{"compound": "NbI₃", "space_group": "C2/m", "method": "r2SCAN+rVV10", "computed min. direct gap [eV]": 0.34, "bandgap calculated with spin–orbit coupling (SOC) [eV]": 0.32}
{"compound": "ScY₃Ba₃Te₈", "space_group": "R3̄m", "method": "r2SCAN+rVV10", "reflectance dip wavelength [nm]": 420, "minimum reflectance of the dip [%]": 24}
{"compound": "C8H2Cl5N", "space_group": "P21/m", "method": "r2SCAN+rVV10", "average Bader charge of C [e]": 0.22, "average Bader charge of H [e]": 0.12, "average Bader charge of N [e]": -1.10, "average Bader charge of Cl [e]": -0.18}
{"compound": "Zn₃Ag₂La₃", "space_group": "Cmcm", "method": "DFT (r2SCAN)", "volume per atom [Å³ per atom]": 24.5}
{"compound": "CsRuS₂O₈", "space_group": "R3̄", "method": "DFT (r2SCAN)", "Weiss temperature [K]": -4.8}
{"compound": "Pb₃P₂O₈", "space_group": "C2/c", "method": "DFT (r2SCAN)", "elastic modulus c44 [GPa]": 42.6, "elastic modulus c55 [GPa]": 18.5, "elastic modulus c66 [GPa]": 24.3, "elastic modulus c15 [GPa]": 8.6, "elastic modulus c25 [GPa]": -8.7, "elastic modulus c35 [GPa]": -1.1}
{"compound": "CaAg2SbS4", "space_group": "I-4m2", "method": "DFT (r2SCAN)", "N(EF) with SOC [per eV per atom]": 0.36}
{"compound": "Ga₄YCa₂", "space_group": "Immm", "method": "DFT (r2SCAN)", "average Bader charge of Ca [e]": 1.35, "average Bader charge of Y [e]": 1.67, "average Bader charge of Ga [e]": -1.09}
{"compound": "SrIrCuGa", "space_group": "R3m", "method": "DFT (r2SCAN)", "N(EF) with SOC [per eV per atom]": 0.52}
{"compound": "SrAg5Te4", "space_group": "Immm", "method": "r2SCAN+rVV10", "formation energy per atom [eV per atom]": -0.38}
{"compound": "ZrNi2Al3", "space_group": "P6/mmm", "method": "DFT (r2SCAN)", "remark": "metallic, and in good metals electrons carry most of the heat", "ratio of bulk to shear moduli (K/G)": 1.48, "speed of longitudinal sound waves [km s⁻¹]": 7.15, "sound velocity vT (shear mode) [km s⁻¹]": 4.27, "Debye-averaged speed of sound [km s⁻¹]": 4.72, "Debye temp. [K]": 575, "theoretical minimum κL [W/mK]": 1.5}
{"compound": "C9H6F3NOS", "space_group": "P21", "measured": "volume = 11.78 Å³/atom (293 K, diffraction)", "method": "r2SCAN+rVV10", "volume per atom [Å³ per atom]": 10.8}